First-principles data

With r²SCAN, we obtain for Ca$_{2}$SrZr$_{2}$O$_{7}$ (space group I4/mmm) a lowest optical phonon frequency at Γ (imaginary shown as negative) of -119.8 cm⁻¹, a one-third of the trace of the high-frequency dielectric tensor of 4.010, a directionally averaged long-wavelength refractive index of 2.003 and an extraordinary minus ordinary refractive index of 0.033.
With TASK, we obtain for KBaHgAs (space group F$\bar{4}$3m) a m$_{e}$* of 0.24 m_e.
With MACE-MPA-0 (machine-learned potential), we obtain for Sr2AgAs (space group Fm-3m) a bulk modulus B of 30 GPa.
With HSE06, we obtain for Ba$_{2}$CdH$_{6}$ (space group Fm$\bar{3}$m) a calculated band gap E$_{g}$ of 2.56 eV.
With PET-OMAD-S (machine-learned potential), we obtain for TiTa$_{2}$B$_{4}$ (space group Immm) a lowest optical phonon frequency at Γ (imaginary shown as negative) of 146.1 cm⁻¹.
With SevenNet-l3i5 (machine-learned potential), we obtain for Zr2PdIn (space group P4/mmm) a C$_{44}$ of 30.67 GPa, a Poisson's ratio (Voigt–Reuss–Hill average) of 0.338, a polycrystalline longitudinal sound velocity of 3.791 km s⁻¹, a transverse sound velocity v$_{t}$ of the polycrystalline aggregate of 1.874 km s⁻¹ and a Debye temperature from elastic wave velocities of 227.3 K.
With mBEEF, we obtain for K2SnHfTe2Se2 (space group P2/m, no. 10) an enthalpy of formation of -1.00 eV atom⁻¹.
With r²SCAN, we obtain for LaYRuPd (space group F$\bar{4}$3m) a V/N of 21.9 Å³ per atom.
Calculations on Co$_{2}$NiSn$_{3}$ (space group C2/m) with GGA-PBEsol yield a volumetric mass density of 9.308 g/cc, an average distance from each atom to its closest neighbor of 2.536 angstrom, a lattice parameter a of 8.915 angstrom, a b-axis lattice constant of 3.984 angstrom, a lattice parameter c of 5.362 angstrom and a ∠(a, c) of the conventional cell of 93.56 deg.
With LDA, we obtain for L12 Pt$_{3}$Ag (space group Pm$\bar{3}$m) ((001)-plane biaxial strain: +2.4%) a density of states within about 0.2 eV of the Fermi energy of 0.887 states/eV per atom, an average Fermi velocity of 4.308 10⁵ m/s and an average of the two in-plane principal stresses (tension taken as positive) of 3.494 GPa.
With WC, we obtain for wurtzite zinc telluride ((0001)-plane biaxial strain: +1.2%) a calculated band gap E$_{g}$ of 1.08 eV. Measurements on ZnTe (P63mc) find a band gap of 2.3 eV (nanostructure, micro-photoluminescence of single nanowires at room temperature).
With GGA-PBEsol, we obtain for V$_{2}$PdAgS$_{4}$ (space group P$\bar{3}$m1) a V/N of 15.8 Å³ per atom.